Calculated properties

Formula & Space group & Case & Method & Remark & Result & measured \\
\hline
TiWC$_2$ (titanium tungsten carbide) & Pmm2 & - & LAK & - & mean atomic volume 10.9 Å³ per atom & - \\
HfSnSeS$_3$ & - & free-standing 2D crystal, uniaxial strain of -1.6% in the sheet plane, transverse to the shortest primitive vector & PBE & - & electron affinity (EA) 6.13 eV & - \\
Ba$_2$TiSnO$_6$ (barium titanium tin oxide) & P4/mmm & - & r²SCAN & - & mean atomic volume 13.5 Å³ per atom & - \\
T1-phase NaNbO$_3$ & Cmcm & - & PBEsol & - & mean atomic volume 11.8 Å³ per atom & NaNbO3 (Pbcm): volume = 11.89 Å³/atom (diffraction) \\
Al$_2$B$_3$N$_5$ & C2 & +3% equibiaxial strain in (001), other strain components zero & PBEsol & - & average nearest-neighbor distance 1.666 angstrom; min. Al–1NN distance 1.875 angstrom; first-shell Al bond distance (max.) 1.897 angstrom & - \\
Ti-Al compound TiAl & P$\bar{6}$m2 & - & EAM (force field) & - & min. optical phonon freq. at Γ (imag. as negative) 87.19 1/cm & - \\
CdCr$_2$S$_4$ thiospinel & - & spin-polarized, FM & PBE & doubtful: it includes the strain energy of another functional's geometry & ΔE$_f$ -0.82 eV/atom & - \\
MnPSe$_3$ & C2 & - & rev-vdW-DF2 & - & crystal density 4.948 g cm⁻³; average nearest-neighbor distance 2.301 angstrom; lattice parameter a 6.938 angstrom; cell length b 10.20 angstrom; unit-cell parameter c 6.526 angstrom; angle between the a and c axes of the conventional cell 110.3 deg & - \\
Ge$_4$S$_2$SeTe & Pm & +2% equibiaxial strain in (001), other strain components zero & LDA & - & theoretical bandgap energy 0.73 eV & - \\
8H-ZnS & P6$_3$mc & under biaxial strain of -1.6% in the (0001) plane & r²SCAN & - & hole conductivity effective mass (directional harmonic mean) 0.468 m_0; E$_{strain}$ 5.263 meV/atom; average of the two in-plane principal stresses (tension taken as positive) -2.659 GPa & unstrained ZnS (phase not stated): hole mass = 0.58 m_e \\
Al$_3$B$_3$N$_4$As$_2$ & P3m1 & - & revTPSS & doubtful: it includes the strain energy of another functional's geometry & ΔE$_f$ -0.07 eV/atom & - \\
Hg$_2$SSe & P$\bar{4}$m2 & under uniaxial strain of +1% in the [001] direction, other dimensions fixed & PET-MAD-S 1.6 (machine-learned potential) & without LO-TO splitting & maximum zone-center phonon frequency (no LO-TO splitting) 215 1/cm & - \\
HgCd$_2$STe$_2$ & P3m1 & - & Stillinger-Weber (force field) & - & elastic modulus C$_{44}$ 19.68 GPa; polycrystalline Poisson's ratio ν (Hill average) 0.303; longitudinal wave speed c$_L$ in a polycrystal 3.428 km/s; transverse elastic wave velocity in the polycrystal 1.823 km/s; Debye temperature Θ$_D$ from the average sound velocity 193.9 K & - \\
Cd6TeS3Se2 & Cm & +1% biaxial strain in the (001) plane, other dimensions held & PBE & - & average electron effective mass 0.07 m_0 & - \\
MoReS4 & Pm & +1% uniaxial strain along [100] & r2SCAN+D3(BJ) & - & lattice parameter a 5.578 angstrom; cell length b 3.141 angstrom; unit-cell parameter c 6.367 angstrom; crystal density 6.380 g cm⁻³; average nearest-neighbor distance 2.382 angstrom; min. S–1NN distance 2.366 angstrom & - \\
Nb$_2$AsP & Pc & -1% strain applied along the [100] axis & PET-OMAD-S (machine-learned potential) & - & mean atomic volume 16.3 Å³ per atom & - \\
BaSrHfNbO$_6$ & Pmmm & - & SevenNet-0 (machine-learned potential) & - & mean atomic volume 14.3 Å³ per atom & - \\
Ta-Ru-Al compound Ta$_4$RuAl$_{11}$ & C222 & - & MACE-MPA-0 (machine-learned potential) & - & incompressibility 173 GPa & - \\
A15 Mo3Si & Pm-3n & - & PBE & - & mean atomic volume 14.7 Å³ per atom & volume = 14.64 Å³/atom (diffraction) \\
La$_9$Mn$_8$Fe$_2$As$_{10}$ (lanthanum manganese iron arsenide) & Immm & - & PBE & - & ΔE$_f$ -0.66 eV/atom & - \\
orthorhombic NiGe & - & under biaxial strain of +1.5% in the (001) plane & PBE & - & lattice parameter a 5.475 angstrom; cell length b 3.530 angstrom; unit-cell parameter c 5.752 angstrom; crystal density 7.847 g cm⁻³; average nearest-neighbor distance 2.363 angstrom; min. Ge–1NN distance 2.363 angstrom & NiGe (Pnma): a = 5.381, b = 3.428, c = 5.811 Å (on the paper's own axes) \\
MgPb$_2$S$_2$Se & Imm2 & under biaxial strain of +0.5% in the (100) plane & MACE-MPA-0 (machine-learned potential) & - & E$_{strain}$ 0.385 meV/atom; average of the two in-plane principal stresses (tension taken as positive) 0.485 GPa & - \\
BiScO$_3$ (bismuth scandium oxide) & Pm$\bar{3}$m & 5 GPa & r²SCAN & - & mean atomic volume 12.8 Å³ per atom & BiScO3 (C2) at ambient pressure: volume = 13.73 Å³/atom (diffraction) \\
RbLiMgF$_4$ (rubidium lithium magnesium fluoride) & P4/mmm & 2 GPa & LDA & - & mean atomic volume 13.3 Å³ per atom & - \\